DFT results

Task: estimate the r2SCAN+rVV10 result for Rb2HfBr6 in I4/m.
Answer: highest zone-centre vibrational wavenumber excluding the longitudinal-optical (LO) shift 210 1/cm, frequency of the most intense Raman mode in the 120–400 cm⁻¹ range 210 1/cm, Raman efficiency of the most intense line between 120 and 400 cm⁻¹ 240.2 10⁻⁹ per cm and steradian, total Raman dS/dΩ (non-LO modes, 120–400 cm⁻¹) 240.7 10⁻⁹ per cm and steradian and integrated intensity of the strongest Raman peak between 120 and 400 cm⁻¹ relative to the total above 50 cm⁻¹ (LO modes excluded) 34 %

Experimentally, RbN3 (I4/mcm) has a highest zone-centre phonon of 2008 cm⁻¹ (infrared).
Task: estimate the r2SCAN+rVV10 result for rubidium azide (RbN3) in P4/mmm.
Answer: highest zone-centre vibrational wavenumber excluding the longitudinal-optical (LO) shift 2139 1/cm, Raman efficiency of the most intense line between 120 and 400 cm⁻¹ 0.0 10⁻⁹ per cm and steradian and total Raman dS/dΩ (non-LO modes, 120–400 cm⁻¹) 0.0 10⁻⁹ per cm and steradian